First-principles data

DFT-LDA gives GaY2BN4 (No. 6) a harmonic average of the effective mass of holes over crystal directions of 0.660 m₀.
In the lab, Rh5B4 (P63/mmc) at ambient pressure shows a volume of 10.72 Å³/atom (diffraction). r2SCAN meta-GGA gives Rh5B4 (No. 194) (at 15 GPa) a V/N of 10.3 Å3/atom.
DFT-LDA gives AlAu (No. 166) a min. optical phonon freq. at Γ (imag. as negative) of 161.5 cm-1.
r2SCAN meta-GGA predicts that Ag3Cu3Sn2 (No. 6) (+0.8% biaxial strain parallel to (001)) has an average DOS within approximately ±0.2 eV of the Fermi level of 0.227 states/eV per atom, a strain energy of 0.504 meV/atom and an average in-plane stress (tensile positive) of 0.668 GPa.
DFT (PBEsol) predicts that HgSnSeTe (No. 123) has an average DOS within approximately ±0.2 eV of the Fermi level of 0.404 states/eV per atom and an average Fermi velocity of 6.252 10⁵ m/s.
PET-OMAD-S (machine-learned potential) gives HfNb2C3 (No. 12) (C2/m site ordering, fraction of unlike pairs = 39%) an E_rel (reference: C2/m ordering, 44% unlike pairs) of 4.534 meV/atom.
RPBE gives AuScCl4 (C2/m) (remark: doubtful: it includes the strain energy of another functional's geometry) a heat of formation of -1.34 eV atom⁻¹.
DFT (PBE) predicts that Ca2MgPbGe2 (No. 115) has a bulk modulus K of 36 GPa.
PBE+D4 gives ordered Ga0.75Al0.25N (No. 166) (+1.5% equibiaxial strain in (0001), other strain components zero) an electron effective mass m* of 0.25 m₀.
DFT-LDA predicts that ordered CdS0.5Se0.5 (No. 156) (uniaxial strain ∥ [0001]: +1.5%) (remark: without LO-TO splitting) has a highest-frequency Γ mode without LO–TO splitting of 271 cm-1.
SevenNet-l3i5 (machine-learned potential) gives ordered SnTe0.5S0.5 (No. 123) a bulk modulus K of 47 GPa.
In the lab, GeO2 (P42/mnm) shows an optical gap of 5.35 eV (rutile, direct-allowed transition). HSE06 hybrid DFT predicts that rutile GeO2 (No. 136) has a computed lowest direct bandgap of 3.915 eV.